compound & symmetry & case & theory & remark & V/N [Å³/atom] & measured \\
\hline
ordered Ba$_{0.5}$Sr$_{0.5}$Cd & R3m & - & r2SCAN & - & 42.6 & - \\
SiCl$_3$ & R-3 & under 1 GPa pressure & rev-vdW-DF2 & - & 26.0 & - \\
Sc$_2$In$_2$N$_3$F$_3$ & C2 & - & r2SCAN & - & 13.6 & - \\
W$_4$Mo$_3$ & R-3m & +1.2% equibiaxial strain in (0001) & EAM (force field) & - & 16.1 & - \\
Sc$_6$Mn$_3$AlGa$_2$C$_3$ & C2/m & ε_[100] = -2.4%, uniaxial & r2SCAN & - & 15.0 & - \\
Ti$_2$CoNiSi$_2$ & R3m & +1% equibiaxial strain in (0001) & PBEsol & - & 14.4 & - \\
HfSn$_3$S$_7$Se & R3m & -2.4% equibiaxial strain in (0001) & PBEsol & - & 22.6 & - \\
Nb$_2$Co & P-3m1 & -1% equibiaxial strain in (0001) & SevenNet-0 (machine-learned potential) & - & 15.7 & - \\
CsMg$_3$CdP$_3$ & Pmm2 & - & r2SCAN & - & 25.4 & - \\
Rb2CuPo2 & Ibam & +1% biaxial strain in the (001) plane & r2SCAN & - & 40.9 & - \\
ordered Ba$_{0.25}$Sr$_{0.75}$ZrO$_3$ & P-42m & +1% equibiaxial strain in (001) & r2SCAN & - & 14.4 & - \\
Ca$_2$PdAu$_3$In$_2$ & P3m1 & - & r2SCAN & - & 21.8 & - \\
SrCuMnGe2 & I-4m2 & - & TM & - & 18.6 & - \\
Ba8LaYN10 & P4 & - & PBEsol & - & 20.5 & - \\
SnTiTe$_4$ & P2/m & - & rev-vdW-DF2 & - & 29.8 & - \\
YSc$_2$AlC & P4/mmm & - & MACE-MPA-0 (machine-learned potential) & - & 19.7 & - \\
Ta$_3$WTi$_2$C$_6$ & P-3m1 & ε_[11-20] = -0.5%, uniaxial & MACE-MPA-0 (machine-learned potential) & - & 10.7 & - \\
Al2CS & R-3m & - & PET-MAD-S 1.6 (machine-learned potential) & - & 11.9 & - \\
AsCsSb$_{2}$Zn$_{4}$ & P4/mmm, No. 123 & - & PET-OMat-S (machine-learned potential) & - & 27.6 & - \\
lanthanum tantalate & I4$_1$/a & under 20 GPa pressure & r2SCAN & - & 12.3 & LaTaO4 (Cmc21) at ambient pressure: volume 13.61 Å³/atom (diffraction) \\
PdPtSi2 & Pmc21 & - & HISS & - & 14.6 & - \\
TlInTe & C2/m & - & PET-MAD-S 1.6 (machine-learned potential) & - & 33.5 & - \\
GaAlBSb$_3$ & Cm & - & r2SCAN & - & 25.2 & - \\
ordered GaP$_{0.4}$As$_{0.2}$Sb$_{0.4}$ & I-4m2 & -1% equibiaxial strain in (001) & PBEsol & - & 23.5 & - \\
LaOsAl$_4$ & Pmma & - & r2SCAN & - & 19.4 & - \\
Cr3Al2B2 & Cmmm & - & PET-OMat-S (machine-learned potential) & not the ground state & 10.7 & - \\
α-TiAu & - & -1.5% equibiaxial strain in (110) & PET-OMAD-S (machine-learned potential) & - & 16.1 & unstrained TiAu (Pm-3m): volume 17.23 Å³/atom (diffraction) \\
Pd$_5$AuIn$_3$ & P6$_3$/mcm & under 2.5 GPa pressure & HSE06 & - & 16.7 & - \\
Ca$_2$Ti$_2$SnO$_8$ & C2/m & ε_[001] = -1.5%, uniaxial & PBEsol & - & 12.7 & - \\
Ga2Y3N5 & C2/m & - & HSE06 & - & 13.0 & - \\
TiSi3NbC5 & P3m1 & +0.5% uniaxial strain along [0001] & CHGNet 0.3.0 (machine-learned potential) & - & 11.7 & - \\
orthorhombic TaNi$_3$ & - & ε_[100] = +2%, uniaxial & SevenNet-l3i5 (machine-learned potential) & - & 12.4 & unstrained TaNi3 (Pmmn): volume 12.34 Å³/atom (diffraction) \\